First-principles data

Sn2GeSe4 [No. 12] | hybrid DFT (HSE06) | calculated band gap: 0.00 eV
HfMn4P2 [P42/mnm], (001) surface, 9.0 Å film | hybrid DFT (HSE06) | calculated band gap: 0.00 eV
Ca2MgO3 [P-3m1], (11-20) surface, 4.9 Å film | r²SCAN+D3(BJ) | calculated band gap: 2.12 eV
h-BN, atomically thin sheet, 2 layers | r²SCAN+rVV10 (remark: doubtful: two programs disagree under rev-vdW-DF2) | calculated band gap: 5.06 eV; vs expt.: BN (hexagonal, P63/mmc): band gap 5.9 eV (monolayer, 298 K, approximate value)
MgHfZrZn (1 1 0) [No. 99], 10.9 Å film | EV93 | calculated band gap: 0.00 eV
NbW (0 1 0) [No. 65], 9.1 Å film | LDA+SOC | calculated band gap: 0.00 eV
NbW3Pt2Al6 [R3m] | PBEsol+DMFT | calculated band gap: 0.00 eV
SrMg2Rh (0 0 1) [No. 63], 16.0 Å film | hybrid DFT (HSE06) | calculated band gap: 0.00 eV
HfTiS2Se2 [No. 10] | vdW-DF-C09 | calculated band gap: 0.00 eV
PdIn2 [Fddd], (010) surface, 7.4 Å film | DFT (r2SCAN) | calculated band gap: 0.00 eV
HfZr2S2Te3Se [No. 8] | HSE12s | calculated band gap: 0.00 eV
pyrite-type GeN2 [No. 205] | HISS | calculated band gap: 4.73 eV
Zr5C4N (0 1 0) [No. 71], 9.3 Å film | DFT (r2SCAN) | calculated band gap: 0.00 eV
La5NS4 (1 1 0) [No. 139], 8.6 Å film | hybrid DFT (HSE06) | calculated band gap: 0.00 eV
CuSn3O4 [No. 107] | rev-vdW-DF2 | calculated band gap: 0.00 eV
Sr4SnO6 [No. 167] | MS2 | calculated band gap: 3.43 eV
LaYCu2 (1 1 0) [No. 225], 7.5 Å film | hybrid DFT (HSE06) | calculated band gap: 0.00 eV
Ag2HgGeTe2S2 [No. 5] | hybrid DFT (HSE06) | calculated band gap: 1.06 eV
Hf3N [No. 182] | hybrid DFT (HSE06) | calculated band gap: 0.00 eV
BaCa [No. 129] | hybrid DFT (HSE06) | calculated band gap: 0.00 eV
wolframite-type MgMoO4 [P2/c] | HLE17 | calculated band gap: 2.60 eV; vs expt.: MgMoO4 (C2/m): band gap 4.97 eV (single crystal, optical absorption edge)
Au3Ag2In2 (1 1 0) [No. 12], 7.6 Å film | LDA (VWN) | calculated band gap: 0.00 eV
La2AsSb (11-20) [No. 194], 4.4 Å film | WC | calculated band gap: 0.70 eV
Ru4NiAl2Ge3 [No. 8] | HSE12 | calculated band gap: 0.00 eV
Zr2S3Se [No. 12], atomically thin sheet, 2 layers | r²SCAN+D3(BJ) | calculated band gap: 1.09 eV
BaSr2V3O9 [No. 164] | hybrid DFT (HSE06) | calculated band gap: 0.00 eV
RbH2OF (0 1 0) [No. 62], 8.3 Å film | DFT (PBEsol) | calculated band gap: 5.19 eV
La2Pd6B (0001) [No. 166], 10.3 Å film | HSEsol | calculated band gap: 0.00 eV
Fe3Pt [I4/mmm], (100) surface, 5.5 Å film | HISS | calculated band gap: 0.00 eV
CdSe, slab cut parallel to the (10-10) plane, about 11 Å thick, with S for the outermost Se | HSE06@PBE | calculated band gap: 2.06 eV
Na3Ba3SbBi2 [No. 189] | DD-RSH-CAM | calculated band gap: 1.11 eV
Zr3Sn [No. 63] | DFT (PBEsol) | calculated band gap: 0.00 eV; vs expt.: Zr3Sn (A15, Pm-3n): band gap 0 eV (a metal, no gap)